DFT results

* SrTiF<sub>5</sub> [C2/c]: r2SCAN+U electron mass (at 7° from c) 27 m_e
* BaZn<sub>2</sub>In<sub>2</sub> [P4/nmm]: r2SCAN wavelength (dip in reflectance) 520 nm, reflectance (dip in reflectance) 52 %
* K<sub>2</sub>CdPb [Cmcm]: r2SCAN bulk over shear modulus 1.70, longitudinal sound speed 2.43 km/s, transverse sound speed 1.40 km/s, mean sound speed 1.55 km/s, Debye temperature 137 K, minimum lattice thermal conductivity 0.25 W/(m K)
* RhPtIn [P6<sub>3</sub>/mmc]: r2SCAN nearest neighbours (Rh–In) 2.62 Å, nearest neighbours (Pt–Pt) 2.72 Å
* HfTa<sub>2</sub>NbC<sub>4</sub> [P2/m]: r2SCAN shear modulus 221 GPa, Young's modulus 536 GPa, Poisson ratio 0.21, density 12.4 g/cm³, hydrostatic bulk modulus 309 GPa, universal anisotropy index 0.16
* ZrMo<sub>2</sub> [P6<sub>3</sub>/mmc]: r2SCAN formation energy -0.1 eV/atom [experiment: ZrMo2 (Fd-3m): formation enthalpy = -17.4 kJ/mol, or -0.06011 eV/atom (powder, high-temperature direct synthesis calorimetry)]
* Sc<sub>4</sub>MgZn<sub>5</sub> [P4/mmm]: r2SCAN formation energy -0.3 eV/atom
* Rh<sub>2</sub>CrGa [I4/mmm]: r2SCAN permittivity at 633 nm (ε1) 0.43, permittivity at 633 nm (ε2) 36
* monoclinic RbK₃Pa₂Se₆ [C2/m, monoclinic]: r2SCAN+rVV10 shifted to the HSE06 gap refractive index at 589 nm (at 17° from c) 2.12, refractive index at 589 nm (nearly perpendicular to the ac plane) 2.28, refractive index at 589 nm (at 31° from a) 2.31
* Ca2SiO4 [C2/c]: r2SCAN electron density of states mass 0.53 m_e, effective density of conduction states at 300 K 9.5e+18 per cm³, distance to the next conduction band 1.31 eV, hole mass 4.2 m_e, hole density of states mass 7.6 m_e, effective density of valence states at 300 K 5.3e+20 per cm³
* MnCuGa [P-62m]: r2SCAN states at the Fermi level per eV per atom of its element (Mn 3d) 0.51, states at the Fermi level per eV per atom of its element (Cu 3d) 0.099, states at the Fermi level per eV per atom of its element (Ga 4s) 0.049, states at the Fermi level per eV per atom of its element (Ga 4p) 0.28
* Rb<sub>4</sub>As<sub>3</sub> [Cmcm]: r2SCAN+rVV10 magnetic moment 0.0 μB/atom
* AgHf<sub>2</sub>TeO<sub>8</sub> [Cmmm]: r2SCAN field gradient Vzz (Te) 6.55 ×10²¹ V/m², field gradient's asymmetry (Te) 0.59
* La2Pt15Au2 [R-3m]: r2SCAN colour CIELAB (L*) 82, colour CIELAB (a*) 1, colour CIELAB (b*) 2, colour CIELAB (C*) 2
* CaMn<sub>5</sub>P<sub>3</sub> [Cmcm]: r2SCAN states at the Fermi level 0.44 per eV per atom
* MgCrPd<sub>6</sub> [P4/mmm]: r2SCAN formation energy -0.3 eV/atom
* KNa4Br5 [C2/m]: r2SCAN+rVV10 field gradient Vzz (K) 0.68 ×10²¹ V/m², field gradient's asymmetry (K) 0.43, quadrupole coupling size (K) 0.998 MHz, highest NQR line (K) 0.514 MHz
* BaCaNiGa [R3m]: r2SCAN+rVV10 hydrostatic bulk modulus 20.9 GPa
* MgPdAl [Pbcm]: r2SCAN quadrupole coupling size (Pd) 56.3 MHz, highest NQR line (Pd) 16.5 MHz, field gradient Vzz (Al) 2.46 ×10²¹ V/m², field gradient's asymmetry (Al) 0.65, quadrupole coupling size (Al) 8.72 MHz, highest NQR line (Al) 2.44 MHz
* Pa<sub>2</sub>OsSi<sub>2</sub> [Immm]: r2SCAN electrons per atom (filled shells, Si 3p) 2.5, band centre from the Fermi level (filled shells, Si 3p) -3.56 eV
* VMo<sub>15</sub> [Cmmm]: r2SCAN mean interband ε2 from 800 to 2500 nm 23
* Ti<sub>3</sub>Ta<sub>2</sub>Nb<sub>2</sub> [C2/m]: r2SCAN plasma frequency 3.89 eV, rms Fermi velocity 2.91 ×10⁵ m/s, resistivity times mean free path 10.2 ×10⁻¹⁶ Ω m², lowest plasma frequency 3.01 eV, highest plasma frequency 5.01 eV, resistivity times mean free path along best axis 6.33 ×10⁻¹⁶ Ω m²
* Ba<sub>2</sub>NiPtO<sub>6</sub> [Fm-3m]: r2SCAN+U electrons per atom (filled shells, O 2p) 5.1, band centre from the Fermi level (filled shells, O 2p) -2.64 eV
* NiSnSb [Pmn2<sub>1</sub>], 119Sn Mössbauer parameters: r2SCAN isomer shift against CaSnO3 or SnO2 (Sn) 2.24 mm/s, quadrupole splitting (Sn) 1.08 mm/s, field gradient Vzz (Sn) -13.0 ×10²¹ V/m², field gradient's asymmetry (Sn) 0.11